{"compound": "CaTe2O7", "space_group": "P212121", "method": "DFT (r2SCAN)", "volume [Å^3/atom]": 14.0}
{"compound": "scandium arsenide", "space_group": "No. 194", "method": "DFT (r2SCAN)", "density [g/cm3]": 4.80, "energy above the convex hull of competing phases [meV per atom]": 26, "cohesive energy Ec [eV/atom]": 5.02, "density of states at the Fermi level [per eV per atom]": 0.13, "expt.": "ScAs (Fm-3m): cohesive energy 945 kJ/mol (heats of formation)"}
{"compound": "NiPt3", "space_group": "R-3m", "method": "DFT (r2SCAN)", "volume [Å^3/atom]": 14.4}
{"compound": "Sr5Sn3", "space_group": "No. 140", "method": "DFT (r2SCAN)", "density [g/cm3]": 4.33, "energy above the convex hull of competing phases [meV per atom]": 4, "cohesive energy Ec [eV/atom]": 3.10, "density of states at the Fermi level [per eV per atom]": 0.17}
{"compound": "InAl6Sb7", "space_group": "No. 173", "method": "r2SCAN+rVV10", "net magnetization [Bohr magnetons per atom]": 0.00}
{"compound": "GaAlO3", "space_group": "No. 161", "method": "hybrid DFT (HSE06)", "calculated bandgap [eV]": 5.92, "expt.": "GaAlO3 (alloy, R-3c): band gap 6.45 eV (film, XPS energy-loss onset)"}
{"compound": "Ni5Rh2O8", "space_group": "No. 71", "method": "r2SCAN+U", "heat of formation [eV/atom]": -1.06}
{"compound": "Li4Mg3Zn9In4S20", "space_group": "P1", "method": "r2SCAN+rVV10", "heat of formation [eV/atom]": -1.11}
{"compound": "PbHf2O5", "space_group": "No. 14", "method": "DFT (r2SCAN)", "volume [Å^3/atom]": 13.8}
{"compound": "Al4Ge3O12", "space_group": "I222", "method": "hybrid DFT (HSE06)", "calculated bandgap [eV]": 5.26}
{"compound": "Tb6Mg23", "space_group": "No. 225", "method": "BEEF-vdW", "heat of formation [eV/atom]": -0.05}
{"compound": "Sr6O5(O2)", "space_group": "No. 129", "method": "DFT (r2SCAN)", "average surface energy of the equilibrium crystal shape [J/m²]": 0.48, "Wulff area ratio A_{hkl}/A_total for the dominant form [%]": 47, "degree of flatness of the equilibrium particle shape": 1.88, "elongation of the crystal's equilibrium form": 1, "Wulff shape sphericity Ψ": 0.78, "formation energy at a particle size of 5 nm [eV/atom]": -2.680}